First-principles data

Li5Cl4Br [Immm], +1.2% biaxial strain in the (010) plane
functional: DFT (PBEsol)
average volume per atom: 17.2 Å^3/atom

WSeO6 [Pmma]
functional: DFT (PBE)
average volume per atom: 14.5 Å^3/atom

Hf2Ti2CN3 [R3m], +2% biaxial strain in the (0001) plane
functional: DFT (PBE)
average volume per atom: 11.2 Å^3/atom

CoNi4Si10 [R-3m], at 9 GPa
functional: LAK
average volume per atom: 12.4 Å^3/atom

LiAg3Pd2H4 [Amm2], +1% uniaxial strain along [100]
functional: PET-MAD-S 1.6 (machine-learned potential)
average volume per atom: 11.2 Å^3/atom

GaAlO3 [Pm-3m]
functional: MACE-MPA-0 (machine-learned potential)
average volume per atom: 10.2 Å^3/atom

Na2TaNbO6 [R-3]
functional: DFT-LDA
average volume per atom: 11.5 Å^3/atom

LiBi [P4/mmm]
functional: DFT-LDA
average volume per atom: 22.3 Å^3/atom

hexagonal molybdenum phosphide, -1.5% biaxial strain in the (0001) plane
functional: CHGNet 0.3.0 (machine-learned potential)
average volume per atom: 14.4 Å^3/atom
measured: unstrained MoP (P-6m2): volume = 14.35 Å³/atom (diffraction)

W4GaSe8 [F-43m]
functional: GFN1-xTB (tight binding)
average volume per atom: 19.9 Å^3/atom

ZrO2 [P42/nmc], at 5 GPa
functional: r2SCAN meta-GGA
average volume per atom: 11.0 Å^3/atom
measured: ZrO2 (P42/nmc) at ambient pressure: volume = 11.13 Å³/atom (diffraction)

CoAuGa3 [P3m1]
functional: MACE-MPA-0 (machine-learned potential)
average volume per atom: 15.9 Å^3/atom

MnFe2Al [I4/mmm], +0.75% biaxial strain in the (100) plane
functional: SevenNet-l3i5 (machine-learned potential)
average volume per atom: 11.6 Å^3/atom

SrMgO2 [R-3m], at 4 GPa
functional: DFT (PBE)
average volume per atom: 12.9 Å^3/atom

AgTe [Pnma]
functional: PET-OMAD-S+D3(BJ) (machine-learned potential)
remark: doubtful: it relaxed to a cell whose proportions differ from the given one's by over 8%
average volume per atom: 23.0 Å^3/atom
measured: volume = 25.74 Å³/atom (diffraction)

In2Ga2As3Bi [P3m1]
functional: PET-OMat-S (machine-learned potential)
average volume per atom: 29.0 Å^3/atom